Formula, Symmetry, Case, Functional, Remark, Result, observed
NaCl-type barium telluride, -, biaxially strained by +3% in the (110) plane, rev-vdW-DF2, -, energy difference ΔE with respect to the unstrained lattice 13.12 meV atom⁻¹; ⟨σ∥⟩ (tension positive) 1.592 GPa, -
Ni2Te, "Cmcm, #63", biaxially strained by +0.5% in the (010) plane, rVV10, without LO-TO splitting, ω_max(Γ) 253 cm-1, -
YAu5As, "P4/mmm, #123", -, vdW-DF3-opt2, -, density of states within about 0.2 eV of the Fermi energy 0.425 states/eV per atom, -
VFe2Si, Fm-3m, at 7.5 GPa, LDA, -, density of states within about 0.2 eV of the Fermi energy 1.125 states/eV per atom; mean Fermi velocity ⟨vF⟩ 1.627 10⁵ m/s; spin polarization around the Fermi energy 49.90 %; largest on-site spin moment 0.337 μ_B, -
B2 VRu, Pm-3m, +2% biaxial strain in the (110) plane, GW (G0W0 from PBE), -, density of states within about 0.2 eV of the Fermi energy 1.766 states/eV per atom; mean Fermi velocity ⟨vF⟩ 2.550 10⁵ m/s, -
K2AgNbO4, "I-4, #82", -, PBEsol, -, V/N 19 Å^3/atom, -
NiCu3, C2/m, -, PBEsol, -, a-axis lattice constant 4.324 angstrom; b lattice parameter 2.491 angstrom; unit cell dimension c 8.307 angstrom; crystal density 9.396 g/cm3; mean nearest-neighbour (NN) spacing 2.483 angstrom; average distance from Cu to its 12 nearest neighbors 2.501 angstrom, -
aluminum arsenide, "P4_2/mnm, #136", -, PBEsol, -, V/N 24 Å^3/atom, AlAs (F-43m): volume 22.67 Å³/atom (diffraction)
MgGa2Ge, "P4/mmm, #123", -, r²SCAN, doubtful: it relaxed to a cell whose proportions differ from the given one's by over 8%, calculated E_gap 0.0 eV, -
KRbMgZn2Se4, Cm, -, r²SCAN, without LO-TO splitting, ω_max(Γ) 276 cm-1, -
RhNi3, "I4/mmm, #139", fixed CoNi3 cell, r²SCAN, -, magnetization M 0.8 μ_B/atom, -
tetragonal yttrium dicarbide, "I4/mmm, #139", -, HISS, -, V/N 14 Å^3/atom, volume 13.95 Å³/atom (diffraction)
WTaAl6, "C2/m, #12", -, r²SCAN, -, formation energy -0.3 eV per atom, -
InAlPSb, "Pmm2, #25", external pressure of 1.5 GPa, PBEsol+D3, -, V/N 26 Å^3/atom, -
MgHgSe2, I-42d, +2% uniaxial strain along [001], LDA, without LO-TO splitting, ω_max(Γ) 308 cm-1, -
RbAgZnS2, "C2/c, #15", -, PBEsol, -, mh* (harmonic average over directions) 0.371 m_0; arithmetic mean of the Voigt and Reuss shear moduli 12.82 GPa; Hill Young's modulus EH 35.18 GPa; VRH Poisson's ratio 0.372; longitudinal sound velocity vl (polycrystalline) 3.682 km/s, -
V3Mn, "P4/mmm, #123", -, PET-OMat-S (machine-learned potential), -, V/N 13 Å^3/atom, -
Si3GeS4Se4, P1, -, PET-OMAD-S+D3(BJ) (machine-learned potential), -, incompressibility 21 GPa, -
Sc2AlN3, "I4/mmm, #139", external pressure of 1.5 GPa, GAM, -, lowest optical-branch frequency at the BZ center (negative for an imaginary mode) -54.34 cm-1, -
In2Ga2TeSeS2, Cm, -, HSE06+D3(BJ), -, CBM effective mass 0.20 m_0, -
Ta2TiWSi4, "Pmm2, #25", -, PBEsol, -, density of states within about 0.2 eV of the Fermi energy 0.436 states/eV per atom, -
Cd3Hg2SSe4, R3m, -, PBEsol, -, lowest optical-branch frequency at the BZ center (negative for an imaginary mode) 19.71 cm-1, -
HfV3Ru4, "P4/mmm, #123", -, HSEsol, -, density of states within about 0.2 eV of the Fermi energy 0.329 states/eV per atom; spin polarization around the Fermi energy 50.62 %; largest on-site spin moment 2.018 μ_B, -
Hg3MgSSe3, "Pm, #6", -, PET-OMat-S (machine-learned potential), -, arithmetic mean of the Voigt and Reuss shear moduli 14.76 GPa; Hill Young's modulus EH 39.84 GPa; max. Γ phonon freq. (computed cell) 301.4 cm-1; VRH Poisson's ratio 0.349; longitudinal sound velocity vl (polycrystalline) 3.141 km/s; polycrystalline shear wave velocity 1.512 km/s, -